Relaxed structures from a DFT study of interstitial W in As2Se3 (P21/c)

They can include metastable forms and reference structures, such as a clean host or a free molecule. Learned potentials proposed many of the starting structures, and made any amorphous part.

A periodic cell (As24Se36W, charge -1, net moment 1 μB), relaxed in DD-RSH-CAM with forces of up to 0.12 eV/Å left:
61
Lattice="0 9.9959 0 0.1042 0 12.0943 12.9675 0 0.0064" pbc="T T T"
As 12.318 6.745 0.122
As 3.761 6.79 0.132
As 8.042 6.767 0.138
Se 4.329 8.829 1.187
Se 8.71 8.772 1.232
Se 12.94 8.786 1.185
Se 1.888 1.989 1.462
Se 6.271 1.984 1.477
Se 10.606 2.054 1.493
Se 6.392 5.931 1.744
Se 10.83 5.87 1.806
Se 2.209 5.957 1.817
As 1.583 8.048 2.806
As 5.903 8.007 2.829
As 10.149 7.883 2.966
As 4.889 2.986 3.194
As 0.539 3.078 3.165
As 9.269 3.169 3.178
Se 4.282 0.903 4.234
Se 12.803 1.029 4.198
Se 8.799 1.079 4.289
Se 8.563 6.81 4.427
Se 0.226 7.052 4.568
Se 4.503 7.064 4.572
Se 10.865 4.092 4.713
Se 2.131 3.803 4.822
Se 6.405 3.796 4.845
As 2.727 1.756 5.882
As 7.178 1.779 5.935
As 11.347 2.033 5.865
As 10.763 9.101 6.148
As 1.605 8.213 6.179
As 5.906 8.27 6.17
W 9.165 7.368 6.758
Se 2.248 6.186 7.237
Se 6.803 6.205 7.165
Se 10.996 5.859 7.359
Se 4.127 2.93 7.496
Se 12.895 2.944 7.534
Se 8.41 3.136 7.537
Se 9.042 9.674 7.686
Se 4.432 9.04 7.907
Se 12.91 8.953 7.852
As 3.821 6.946 8.899
As 12.506 6.853 8.945
As 8.34 6.542 9.021
As 2.761 1.928 9.229
As 11.418 2.01 9.214
As 7.119 2.013 9.262
Se 2.192 4.014 10.258
Se 6.467 4.056 10.337
Se 10.847 4.087 10.292
Se 6.986 7.961 10.498
Se 2.451 7.947 10.598
Se 11.044 7.89 10.566
Se 4.329 1.121 10.866
Se 8.694 1.214 10.893
Se 12.954 1.171 10.872
As 0.637 3.19 11.936
As 4.949 3.135 11.975
As 9.342 3.243 11.974

A periodic cell (As24Se36W, charge -2), relaxed in DD-RSH-CAM:
61
Lattice="0 9.9959 0 0.1042 0 12.0943 12.9675 0 0.0064" pbc="T T T"
As 12.548 6.741 0.151
As 7.837 6.752 0.169
Se 0.258 8.787 1.151
Se 2.353 5.571 1.251
Se 8.374 8.687 1.44
Se 1.788 1.888 1.514
Se 10.467 2.045 1.514
Se 6.323 2.167 1.511
Se 6.046 5.745 1.454
Se 4.339 9.511 1.486
Se 10.902 5.984 1.785
W 3.978 7.371 2.07
As 10.292 8.07 2.787
As 1.8 8.507 2.959
As 0.389 2.899 3.214
As 9.116 3.095 3.237
As 4.9 3.123 3.256
As 5.941 7.311 3.815
Se 12.735 0.85 4.304
Se 4.352 1.014 4.331
Se 8.547 1.009 4.272
Se 3.975 6.141 4.265
Se 0.406 7.049 4.368
Se 9.144 7.095 4.662
Se 1.887 3.723 4.888
Se 6.447 3.928 4.913
Se 10.698 3.861 4.891
As 2.729 1.737 5.929
As 11.268 1.81 5.962
As 7.06 1.885 5.978
As 1.696 8.135 6.079
As 6.224 8.635 6.071
As 10.615 8.236 6.23
Se 6.768 6.551 7.06
Se 2.239 6.15 7.243
Se 11.145 6.184 7.285
Se 12.728 2.921 7.574
Se 4.025 2.981 7.558
Se 8.47 3.077 7.576
Se 4.401 9.219 7.579
Se 0.242 9.09 7.826
Se 9.159 9.133 7.98
As 3.894 7.151 8.691
As 8.31 7.074 8.841
As 12.71 7.028 8.945
As 7.083 1.979 9.249
As 2.789 1.792 9.268
As 11.307 1.958 9.284
Se 2.135 3.871 10.26
Se 6.501 4.071 10.253
Se 10.775 4.062 10.297
Se 2.532 8.136 10.397
Se 6.849 8.044 10.531
Se 11.254 7.969 10.639
Se 4.462 1.138 10.846
Se 12.822 1.117 10.946
Se 8.589 1.206 10.97
As 3.867 6.555 11.751
As 4.981 3.247 11.949
As 0.599 3.138 11.962
As 9.224 3.268 11.983

A periodic cell (As24Se36W, charge -3, net moment 1 μB), relaxed in DD-RSH-CAM with forces of up to 0.12 eV/Å left:
61
Lattice="0 9.9959 0 0.1042 0 12.0943 12.9675 0 0.0064" pbc="T T T"
As 4.462 3.259 0.144
As 0.937 3.671 0.088
As 8.062 6.703 0.074
As 12.327 6.739 0.101
Se 4.501 8.631 1.077
Se 8.642 8.787 1.113
Se 12.918 8.812 1.158
Se 6.285 2 1.281
Se 10.568 2.131 1.522
Se 2.281 0.923 1.681
Se 2.385 5.722 1.683
Se 6.586 5.82 1.79
Se 10.813 5.939 1.829
W 2.585 3.163 2.061
As 5.98 7.908 2.801
As 10.219 8.058 2.79
As 1.549 8.353 2.843
As 4.855 2.507 3.074
As 9.053 2.994 3.204
As 0.362 3.405 3.414
Se 8.489 0.891 4.205
Se 12.853 1.19 4.339
Se 2.439 3.819 4.505
Se 4.547 6.95 4.505
Se 8.867 7.063 4.541
Se 0.185 7.296 4.542
Se 4.324 0.529 4.636
Se 6.171 3.705 4.696
Se 10.436 3.861 4.954
As 6.987 1.77 5.917
As 2.809 1.677 5.978
As 11.305 1.881 6.031
As 5.921 8.187 6.13
As 1.636 8.316 6.202
As 10.168 8.311 6.202
Se 6.481 6.097 7.145
Se 2.167 6.184 7.16
Se 10.956 6.266 7.188
Se 8.43 3.063 7.366
Se 4.185 2.998 7.477
Se 12.765 3.102 7.568
Se 4.373 8.983 7.822
Se 8.583 9.002 7.825
Se 0.12 9.152 7.915
As 8.062 6.701 8.846
As 3.809 6.843 8.799
As 12.475 7.035 8.877
As 7.063 2.351 9.248
As 2.774 2.102 9.256
As 11.644 2.105 9.499
Se 2.36 4.276 10.193
Se 6.809 4.5 10.16
Se 10.855 4.196 10.35
Se 6.769 7.862 10.546
Se 2.521 7.851 10.578
Se 11.059 7.995 10.596
Se 8.687 1.346 10.788
Se 4.316 1.288 10.858
Se 0.315 1.546 11.147
As 9.271 3.316 11.959
As 3.968 6.577 12.068

A periodic cell (As24Se36W, charge +6), relaxed in DD-RSH-CAM:
61
Lattice="0 9.9959 0 0.1042 0 12.0943 12.9675 0 0.0064" pbc="T T T"
As 8.182 6.767 0.132
As 12.556 6.88 0.101
W 2.307 9.962 0.143
As 3.628 7.186 0.191
Se 8.827 8.801 1.191
Se 2.015 2.022 1.298
Se 6.195 1.925 1.422
Se 0.259 8.89 1.37
Se 10.562 1.936 1.461
Se 4.013 9.239 1.549
Se 2.347 5.923 1.777
Se 6.514 6.022 1.76
Se 11.106 5.996 1.812
As 10.341 8.02 2.859
As 1.747 7.833 3.086
As 4.849 2.971 3.185
As 9.223 2.96 3.17
As 6.715 7.827 3.232
As 0.128 2.969 3.373
Se 4.258 0.897 4.223
Se 12.839 0.754 4.256
Se 8.676 0.917 4.257
Se 8.88 6.869 4.491
Se 4.896 7.037 4.565
Se 11.038 3.689 4.739
Se 0.321 6.892 4.711
Se 1.89 3.772 4.785
Se 6.415 3.772 4.824
As 2.6 1.726 5.797
As 7.106 1.772 5.906
As 11.378 1.615 5.976
As 1.765 8.184 6.229
As 10.252 8.19 6.212
As 6.07 8.384 6.218
Se 10.882 6.133 7.236
Se 2.579 6.151 7.19
Se 4.005 2.947 7.394
Se 6.395 6.264 7.381
Se 12.8 2.896 7.501
Se 8.492 2.98 7.51
Se 4.487 9.194 7.816
Se 0.172 8.994 7.859
Se 8.758 9.004 7.902
As 4.278 6.963 8.67
As 12.497 6.901 8.852
As 2.475 2.108 9.02
As 8.181 6.947 8.974
As 11.46 1.838 9.201
As 7.181 1.896 9.221
Se 2.079 4.17 10.155
Se 6.396 3.933 10.252
Se 11.148 3.914 10.349
Se 11.198 7.973 10.614
Se 2.22 8.161 10.577
Se 4.109 1.103 10.673
Se 6.894 8.007 10.687
Se 8.769 1.166 10.867
Se 0.124 1.165 10.989
As 0.504 3.39 11.795
As 4.9 3.073 11.919
As 9.374 3.185 11.938

A periodic cell (As24Se36W, charge +5, net moment 1 μB), relaxed in DD-RSH-CAM with forces of up to 0.13 eV/Å left:
61
Lattice="0 9.9959 0 0.1042 0 12.0943 12.9675 0 0.0064" pbc="T T T"
As 8.195 6.768 0.142
As 12.536 6.828 0.103
W 2.266 9.931 0.105
As 3.588 7.188 0.178
Se 8.839 8.809 1.195
Se 0.229 8.865 1.34
Se 6.165 1.955 1.409
Se 2.003 2.1 1.38
Se 10.59 1.939 1.455
Se 4.022 9.25 1.494
Se 2.333 5.927 1.795
Se 6.54 6.034 1.783
Se 11.081 5.977 1.83
As 10.352 8.02 2.862
As 1.721 7.854 3.075
As 4.86 3.003 3.195
As 9.239 2.958 3.173
As 6.726 7.853 3.247
As 0.248 2.91 3.264
Se 12.882 0.744 4.221
Se 4.272 0.918 4.212
Se 8.659 0.902 4.24
Se 8.875 6.875 4.492
Se 4.909 7.056 4.574
Se 0.303 6.894 4.705
Se 10.962 3.681 4.76
Se 1.916 3.754 4.768
Se 6.448 3.767 4.834
As 2.635 1.732 5.81
As 11.386 1.617 5.917
As 7.108 1.752 5.904
As 1.737 8.191 6.221
As 10.24 8.191 6.226
As 6.074 8.384 6.249
Se 10.856 6.12 7.23
Se 2.566 6.166 7.188
Se 4.037 2.963 7.401
Se 6.394 6.268 7.395
Se 8.494 2.935 7.523
Se 12.79 2.894 7.473
Se 4.477 9.216 7.829
Se 0.155 8.969 7.874
Se 8.76 8.999 7.927
As 4.219 7.006 8.705
As 12.47 6.869 8.851
As 2.513 2.126 9.036
As 8.172 6.928 8.979
As 11.478 1.845 9.187
As 7.153 1.874 9.225
Se 6.397 3.929 10.236
Se 2.101 4.188 10.167
Se 11.109 3.902 10.319
Se 2.209 8.085 10.521
Se 11.191 7.949 10.618
Se 4.103 1.158 10.707
Se 6.89 7.995 10.699
Se 8.745 1.157 10.872
Se 0.171 1.178 10.999
As 4.884 3.158 11.934
As 9.385 3.172 11.931
As 0.594 3.371 11.86

A periodic cell (As24Se36W, charge -4), relaxed in DD-RSH-CAM:
61
Lattice="0 9.9959 0 0.1042 0 12.0943 12.9675 0 0.0064" pbc="T T T"
As 4.425 3.249 0.146
As 0.964 3.672 0.143
As 8.075 6.689 0.083
As 12.311 6.764 0.108
Se 6.406 2.132 1.115
Se 4.583 8.584 1.057
Se 8.642 8.78 1.115
Se 12.822 8.87 1.145
Se 10.535 2.129 1.513
Se 2.297 0.865 1.686
Se 2.423 5.71 1.736
Se 6.622 5.784 1.808
Se 10.818 5.941 1.846
W 2.64 3.119 2.069
As 6.012 7.878 2.81
As 10.216 8.062 2.805
As 1.515 8.527 2.788
As 4.936 2.421 2.97
As 9.021 2.985 3.197
As 0.438 3.434 3.467
Se 8.46 0.881 4.195
Se 12.861 1.216 4.351
Se 2.558 3.803 4.514
Se 4.541 6.922 4.494
Se 0.186 7.409 4.528
Se 6.131 3.689 4.644
Se 8.861 7.061 4.556
Se 4.192 0.402 4.773
Se 10.423 3.872 4.93
As 6.913 1.753 5.881
As 2.792 1.717 6.018
As 11.329 1.927 6.039
As 5.87 8.19 6.132
As 1.64 8.344 6.22
As 10.161 8.324 6.208
Se 6.451 6.089 7.142
Se 2.131 6.193 7.175
Se 10.951 6.272 7.181
Se 8.379 3.041 7.324
Se 4.209 3.028 7.5
Se 12.786 3.163 7.558
Se 8.572 8.981 7.835
Se 4.34 8.935 7.86
Se 0.1 9.155 7.942
As 8.044 6.662 8.839
As 3.788 6.793 8.833
As 12.456 7.034 8.887
As 7.068 2.325 9.234
As 2.769 2.13 9.253
As 11.673 2.153 9.494
Se 2.326 4.299 10.205
Se 6.817 4.466 10.168
Se 10.888 4.233 10.362
Se 2.529 7.823 10.625
Se 6.768 7.827 10.552
Se 11.019 7.987 10.595
Se 8.761 1.341 10.72
Se 4.311 1.283 10.821
Se 0.329 1.561 11.138
As 9.251 3.316 11.926
As 3.989 6.517 12.086

A periodic cell (As24Se36W, charge +4), relaxed in DD-RSH-CAM:
61
Lattice="0 9.9959 0 0.1042 0 12.0943 12.9675 0 0.0064" pbc="T T T"
As 12.54 6.751 0.102
As 8.136 6.838 0.161
As 3.903 6.552 0.254
Se 0.388 8.786 1.238
Se 4.187 8.892 1.169
Se 8.836 8.882 1.171
Se 2.071 1.898 1.36
Se 10.475 2.026 1.435
Se 6.139 2.266 1.392
Se 11.036 6.009 1.834
Se 2.436 5.733 1.936
Se 6.547 6.111 1.88
As 10.35 8.086 2.835
As 1.859 7.823 2.982
As 4.755 3.098 3.206
As 9.201 3.057 3.184
As 0.181 2.89 3.287
As 6.717 7.998 3.311
Se 4.269 0.95 4.134
Se 12.804 0.712 4.219
Se 8.592 1.012 4.239
Se 8.841 7.003 4.485
Se 0.339 6.944 4.596
Se 11.051 3.697 4.718
Se 4.958 7.142 4.681
Se 1.837 3.712 4.816
Se 6.344 3.875 4.845
As 2.649 1.672 5.764
As 11.363 1.632 5.94
As 7.01 1.85 5.887
As 1.716 8.2 6.179
As 10.273 8.277 6.268
As 6.105 8.414 6.41
Se 2.459 6.177 7.197
Se 10.828 6.16 7.202
Se 6.685 6.289 7.325
Se 3.97 2.96 7.366
Se 12.773 2.866 7.514
Se 8.41 3.009 7.514
Se 0.102 8.98 7.808
Se 8.872 9.085 8.018
Se 4.412 9.152 7.95
As 12.498 6.867 8.804
As 4.024 6.977 8.82
As 2.465 2.034 8.976
As 8.264 6.968 9.008
As 7.034 1.983 9.209
As 11.448 1.839 9.25
Se 2.027 4.077 10.133
Se 6.266 4.065 10.171
Se 11.04 3.933 10.302
Se 11.25 7.922 10.612
Se 4.114 1.186 10.665
Se 2.426 7.715 10.677
Se 6.843 8.013 10.677
Se 8.581 1.264 10.89
Se 0.13 1.071 10.97
As 0.671 3.188 11.927
As 4.769 3.339 11.902
As 9.305 3.288 11.893
W 2.582 9.86 12.041
